DFT-PBEsol run on Zn6S2SeTe3 (P3m1) (remark: without LO-TO splitting) finished: top zone-centre optical mode = 322 cm-1
DFT (LDA) run on Ag1 Ru1 Zn2 (P4/mmm, #123) (remark: without LO-TO splitting) finished: top zone-centre optical mode = 259 cm-1
DFT-PBEsol run on chalcopyrite silver indium telluride, under uniaxial strain of +1.5% in the [110] direction (remark: without LO-TO splitting) finished: top zone-centre optical mode = 163 cm-1 [observed: unstrained AgInTe2 (I-42d): highest zone-centre phonon = 168 cm⁻¹ (far-infrared reflectivity)]
DFT-PBEsol run on Cd1 Hg2 Mg1 Te4 (I-42m, #121) (remark: without LO-TO splitting) finished: top zone-centre optical mode = 243 cm-1